Computed values

rutile TiO2 (P42/mnm), pressurized to 6 GPa | PBE0 | computed bandgap energy 4.11 eV [measured: TiO2 (rutile, P42/mnm) at ambient pressure: band gap = 3.0 eV (direct)]
SnInTa2S4 (P-6m2), +1.5% axial strain in the [0001] direction | PBE | density of states within about 0.4 eV of the Fermi energy 0.355 states/eV per atom
tetragonal TiPbO3 (P4mm) | vdW-DF (remark: doubtful: it relaxed to a cell whose proportions differ from the given one's by over 8%) | computed bandgap energy 2.13 eV
SnCsIBr2 perovskite (P4/mmm) | GW (G₀W₀@PBE) | computed bandgap energy 0.96 eV [measured: SnCsIBr2 (alloy, Pm-3m): band gap = 1.65 eV (optical absorption onset)]
kyanite (Al2SiO5) (P-1) | mBJ | computed min. direct gap 7.613 eV [measured: band gap = 9.4 eV (kyanite, 300 K, normal-incidence specular reflectance)]
Mg4SeTe3 (Pmm2) | r2SCAN+D3(BJ) | θD^el 209.9 K
Fe (I4/mmm) | r2SCAN | atomic volume 11.4 Å3/atom [measured: Fe (Im-3m): volume = 11.78 Å³/atom (298 K, diffraction)]
HfFe2BaO6 (P4/mmm) | SevenNet-l3i5 (machine-learned potential) (remark: without LO-TO splitting) | top zone-centre optical mode 810 cm⁻¹
tausonite (TiSrO3) | r2SCAN+rVV10 | computed bandgap energy 2.24 eV [measured: band gap = 3.27 eV (perovskite)]
CuIn2SnO6 (P-6m2) | r2SCAN | magnetic moment 0.13 μ_B/atom
MnFe2Ni9 (P4/mmm) | AM05 (remark: doubtful: it includes the strain energy of another functional's geometry) | formation energy from the elements -0.07 eV/atom
AsGaB2N4 (Pm) | PBEsol | atomic volume 8.8 Å3/atom
B2 AlCo, pressurized to 3 GPa | r2SCAN | a-axis length 2.808 angstrom | calculated density 6.447 g/cc | nearest-neighbor distance averaged over all atoms 2.431 angstrom | shortest center-to-vertex distance in the Co coordination polyhedron 2.431 angstrom | longest Co–X distance (X = first-shell neighbor) 2.431 angstrom | volume change -1.446 % [measured: AlCo (Pm-3m) at ambient pressure: a = 2.86 Å; AlCo (Pm-3m) at ambient pressure: density = 6.04 g/cm³ (given as specific gravity)]
GeSi2C2Sn (P3m1) | LDA | density of states within about 0.2 eV of the Fermi energy 0.141 states/eV per atom
Sn2GeSiO8 (Pm), (001) in-plane biaxial strain of -1.5% | PBEsol | conduction-band effective mass 0.25 m₀
InSc3N4 (Pmmm) | MACE-MPA-0 (machine-learned potential) | atomic volume 11.8 Å3/atom